PtNi3GeSi3 (space group Pm) was studied in PET-OMat-S (machine-learned potential) (remark: without LO-TO splitting), where its maximum zone-center phonon frequency (no LO-TO splitting) equals 407 1/cm.
Within MACE-MPA-0+D3(BJ) (machine-learned potential), GaAlNP (space group P3m1) (-3% uniaxial strain along [11-20], other dimensions held) (remark: without LO-TO splitting) is found to have a maximum zone-center phonon frequency (no LO-TO splitting) of 622 1/cm.
PbCdSTe (space group Pmm2) was studied in DFT (PBEsol) (remark: without LO-TO splitting), where its maximum zone-center phonon frequency (no LO-TO splitting) equals 123 1/cm.
MgHgSe2 (space group R3m) was studied in DFT (PBEsol) (remark: without LO-TO splitting), where its maximum zone-center phonon frequency (no LO-TO splitting) equals 270 1/cm.
Within SevenNet-0+D3(BJ) (machine-learned potential), CdHg2S3 (space group P3m1) (remark: without LO-TO splitting) is found to have a maximum zone-center phonon frequency (no LO-TO splitting) of 281 1/cm.
Within SevenNet-l3i5 (machine-learned potential), lonsdaleite germanium ((0001) biaxial strain, ε∥ = +3.6%, ε⊥ = 0) (remark: without LO-TO splitting) is found to have a maximum zone-center phonon frequency (no LO-TO splitting) of 214 1/cm. In the lab, unstrained Ge (4-layer polytype, P63/mmc) shows a highest zone-centre phonon of 299 cm⁻¹ (powder, Raman).
Within DFT (PBE), Sc2GaAlN4 (space group P3m1) (P = 3 GPa) (remark: without LO-TO splitting) is found to have a maximum zone-center phonon frequency (no LO-TO splitting) of 735 1/cm.
Within PBE+D3(BJ), WS2 (space group P63/mmc) (+2% biaxial strain in the (0001) plane) (remark: without LO-TO splitting) is found to have a maximum zone-center phonon frequency (no LO-TO splitting) of 429 1/cm. Measurements on WS2 (P63/mmc) find a highest zone-centre phonon of 438 cm⁻¹ (at 300 K, by infrared reflectance, on a pressed pellet).
Within rigid-ion Morse (force field), rutile tin dioxide (space group P42/mnm) (P = 5 GPa) (remark: without LO-TO splitting) is found to have a maximum zone-center phonon frequency (no LO-TO splitting) of 887 1/cm. In experiments on SnO2 (rutile, P42/mnm) at ambient pressure, the highest zone-centre phonon is 776 cm⁻¹ (B2g Raman).
Cu5Cl4Br (space group I4/mmm) was studied in DFT (PBEsol) (remark: without LO-TO splitting), where its maximum zone-center phonon frequency (no LO-TO splitting) equals 223 1/cm.
Within MACE-MPA-0 (machine-learned potential), Mg3CdZn2O6 (space group Cm) (remark: without LO-TO splitting) is found to have a maximum zone-center phonon frequency (no LO-TO splitting) of 573 1/cm.
Within PET-OMAD-S (machine-learned potential), hcp Ru (space group P63/mmc) (remark: without LO-TO splitting) is found to have a maximum zone-center phonon frequency (no LO-TO splitting) of 254 1/cm.